compound  symmetry  system  method  average volume per atom [Å³/atom]  experimental value
A15 V3Si  Pm-3n, no. 223  -0.75% uniaxial strain parallel to [111]  r2SCAN meta-GGA  12.8  unstrained V3Si (Pm-3n): volume 13.15 Å³/atom (diffraction)
C8H18N2O4  C2/m, no. 12  -  HSE06+D3(BJ)  8.2  volume 8.38 Å³/atom (298 K, diffraction)